As measured, NbCl4 (C2/m) has a formation enthalpy of -694.5 kJ/mol (298 K).
Q: What does PBE+D3(BJ) give for NbCl₄ [C2/m]?
A: The enthalpy of formation is -1.40 eV atom⁻¹.

Task: estimate the PET-MAD-S 1.6 (machine-learned potential) result for HfZrCu [I4mm] (remark: without LO-TO splitting).
Answer: ω_max(Γ) 186 1/cm

Q: What does HSE06@PBE give for the (11-20) surface of alpha-LiGaO2 [R-3m] (8.7 Å film)?
A: The E_vac − E_VBM is 7.28 eV.

Task: estimate the r2SCAN result for the (110) surface of CoCuAl [F-43m] (thickness t = 9.8 Å) (remark: doubtful: the cells may differ in a second way, such as a distortion that only some of them made, so their differences needn't come from the stated change).
Answer: density of states within about 0.2 eV of the Fermi energy 0.483 states/eV per atom, DOS spin polarization near E_F -39.96 % and largest single-site spin moment (m_max) 1.843 Bohr magnetons

Q: What does PBE give for a Si_Ge⁰ center (site 5 of 8) in SnSi₃Ge₄ [P3m1] (48-site supercell)?
A: The avg. 1NN radial relaxation around the defect (+ outward, − inward) is -0.048 Å and the largest displacement of a host atom is 0.050 Å.

Task: estimate the PBEsol result for the (10-11) surface of Li₂SnN₂ [P-3m1] (thickness t = 5.0 Å).
Answer: E_surf 1.00 J m⁻²

Q: What does PBE give for ZrWO₄ [F222]?
A: The density of states within about 0.4 eV of the Fermi energy is 0.460 states/eV per atom.

Task: estimate the PBE result for the (110) surface of HfPdBi [I4mm] (thickness t = 11.9 Å).
Answer: WF 3.92 eV

Measurements on TiO2 (rutile, P42/mnm) find a mean surface energy of 2.2 J/m² (surface enthalpy).
Q: What does revPBE give for the (100) surface of rutile TiO₂ (thickness t = 11.5 Å) (remark: doubtful: it includes the strain energy of another functional's geometry)?
A: The E_surf is 0.52 J m⁻².

Q: What does LAK give for C15 YIr₂ [Fd-3m] (remark: doubtful: the average over energy may be far from the value at the Fermi level itself, and can even change the other way)?
A: The density of states within about 0.4 eV of the Fermi energy is 0.679 states/eV per atom.

Experiment gives MgZn3O4 (alloy, P63mc) a band gap of 3.83 eV (film, optical absorption).
Q: What does B3LYP give for a N_O center (next to 4 Zn) in MgZn₃O₄ [P-4m2] (1-in-16 replacement) (remark: doubtful)?
A: The computed largest E_g near the Fermi energy is 1.735 eV, the total spin magnetic moment of the cell is 1 Bohr magnetons and the largest single-site spin moment (m_max) is 0.468 Bohr magnetons.

Task: estimate the PBEsol+D3 result for a neutral H vacancy in tetragonal CsHF2 [I4/mcm] (32-atom cell, from the pure elements).
Answer: defect formation enthalpy ΔH_f 4.03 eV